Calculated properties

InGa2AlO6 (space group No. 146)
functional: GGA-PBEsol
calculated smallest direct gap: 2.755 eV

LiBiSn2O6 (space group No. 146), at 6 GPa
functional: HSE06@PBE
calculated smallest direct gap: 3.973 eV

GeSiO4 (space group No. 65), +1% uniaxial strain along [100]
functional: HSE06@PBE
calculated smallest direct gap: 4.578 eV

SrZrN2 (space group No. 166)
functional: BLYP
calculated smallest direct gap: 0.883 eV

beta-InSe (space group P63/mmc), +0.8% biaxial strain in the (0001) plane
functional: HSE06@PBE
calculated smallest direct gap: 0.825 eV
expt.: unstrained InSe (P63/mmc): band gap 1.27 eV (300 K, optical absorption)

ZrS2, sheet, on the lattice of SnS2
functional: GGA-PBE
calculated smallest direct gap: 1.694 eV

Sn2ZnO3 (space group No. 99)
functional: HSE06@PBE
calculated smallest direct gap: 2.142 eV

2H-WSSe (space group No. 186), +1% biaxial strain in the (0001) plane
functional: r2SCAN meta-GGA
calculated smallest direct gap: 1.642 eV
expt.: WSSe (alloy, P63/mmc): optical gap 1.77 eV (1 layer, micro-photoluminescence peak)